strontium magnesium arsenide (SrMg$_5$As$_4$) in P-3m1 by rMS-RPBEl -> average volume per atom 23.8 Å³/atom
tantalum vanadium iridium oxide (TaVIr$_2$O$_8$) in Immm by SevenNet-0 (machine-learned potential) -> isotropic shear modulus μ (Hill approximation) 66.58 GPa, Young's modulus E in the Hill approximation 181.1 GPa, VRH Poisson's ratio 0.360, longitudinal sound velocity v$_l$ (polycrystalline) 5.774 km/s, transverse sound velocity v$_t$ of the polycrystalline aggregate 2.702 km/s, θ$_D$ from elastic constants 403.6 K
Mg-Cu-Al compound MgCuAl$_4$ in C2/m by HSE06 -> theoretical electronic band gap 0.00 eV
lead mercury zinc sulfide (Pb$_3$Hg$_2$ZnS$_6$) in P3m1 by r2SCAN+SOC (remark: doubtful) -> electron band mass 0.20 m₀
rock-salt strontium monoxide in Fm-3m, +1.6% (001) biaxial strain, out-of-plane dimension fixed by DD-r2SCANH -> theoretical electronic band gap 6.04 eV; vs observed: unstrained SrO (NaCl type, Fm-3m): band gap = 6.0 eV (approximate)
Zr-Mo-Ir compound Zr$_2$Mo$_3$Ir in R-3m, under +4.5% shear between [11-20] and [1-100] by optB88-vdW -> density of states within about 0.2 eV of the Fermi energy 0.802 states/eV per atom, strain energy 6.882 meV per atom, shear stress 2.649 GPa
VCl3 in R-3c by PBEsol+SOC -> theoretical electronic band gap 0.00 eV; vs observed: VCl3 (R-3): band gap = 2.08 eV (film, 1 layer, 4.3 K, scanning tunnelling spectroscopy)
Al5P3As2 in R3m, +1.2% biaxial strain in the (0001) plane by PBEsol -> strain energy 3.220 meV per atom, mean in-plane stress (negative in compression) 2.030 GPa